[r2SCAN-L] fluorite zirconia: calculated E_g^dir = 3.915 eV [expt.: ZrO2 (monoclinic, P21/c): smallest direct gap = 5.3 eV (electron energy loss spectroscopy)]
[DFT (r2SCAN)] CuGa2In2O8Zn (Pm), -1% uniaxial strain along [010]: maximum spin magnetic moment on a single atom = 0.683 μ_B, strain energy per atom = 0.378 meV atom⁻¹, σ_uniaxial (tensile > 0) = -1.139 GPa
[hybrid DFT (HSE06)] ordered Ta0.5Nb0.5Pd2 (Cmmm), +1% biaxial strain in the (001) plane: volume per atom = 15.9 Å^3/atom
[DFT (LDA)] ClH3LiN (P2_1): harmonic mean of the directional hole effective masses = 1.646 m0
[DFT (PBEsol)] Co4GaPt4 (I4/mmm): electronic density of states near the Fermi level (within about 0.2 eV) = 0.921 states/eV per atom, spin polarization P close to the Fermi level = -57.36 %, Voigt–Reuss–Hill shear modulus = 98.67 GPa, Young's modulus (Voigt–Reuss–Hill average) = 258.3 GPa, C11 = 332.8 GPa, C12 = 135.3 GPa
[GFN1-xTB (tight binding)] HfPt7 (Fm-3m): lowest optical phonon frequency at Γ (imaginary shown as negative) = 57.92 cm-1
[DFT (PBEsol)] O3Pb2Zn (P-3m1): theoretical density = 10.04 g/cm³, average nearest-neighbor distance ⟨d_NN⟩ = 2.394 angstrom, unit-cell parameter a = 3.417 angstrom, c lattice constant = 8.635 angstrom, ⟨d_NN⟩ (Pb site, 6-fold coordination) = 2.556 angstrom
[DFT (PBEsol)] TiB (Pnma), +3% uniaxial strain along [100]: electronic density of states near the Fermi level (within about 0.2 eV) = 0.499 states/eV per atom, strain energy per atom = 11.03 meV atom⁻¹, σ_uniaxial (tensile > 0) = 11.28 GPa
[HISS] C48H26N20 (P-1), at 4.5 GPa (remark: doubtful: the gap is so narrow that the bands may be crossed or inverted): calculated bandgap = 0.13 eV
[DFT (r2SCAN)] TaNbV2O6 (R3), no spin: volume per atom = 10.6 Å^3/atom
[mBEEF] CuGaPt2 (P4/mmm) (remark: doubtful): mean Fermi speed = 5.464 10⁵ m/s
[hybrid DFT (HSE06)] LaScPtFeZn4 (Amm2): electronic density of states near the Fermi level (within about 0.2 eV) = 0.405 states/eV per atom, spin polarization P close to the Fermi level = -1.25 %, maximum spin magnetic moment on a single atom = 3.007 μ_B